First-principles data

crystal; symmetry; method; result; expt.
BaPdTe; P213; hybrid DFT (HSE06); calculated energy band gap 1.3 eV; -
Sr2ZnF6; I4/mmm; DFT (r2SCAN); formation energy from the elements -3.6 eV per atom; -
RbBe2(BO3)F2; R32; hybrid DFT (HSE06); calculated energy band gap 7.7 eV; optical gap 7.75 eV (UV absorption edge)
CaB2O4; C2/c; PBEsol, fully quasi-harmonic; mean linear thermal expansion coefficient at 300 K (full QHA, PBEsol) 11.9 ppm/°C; -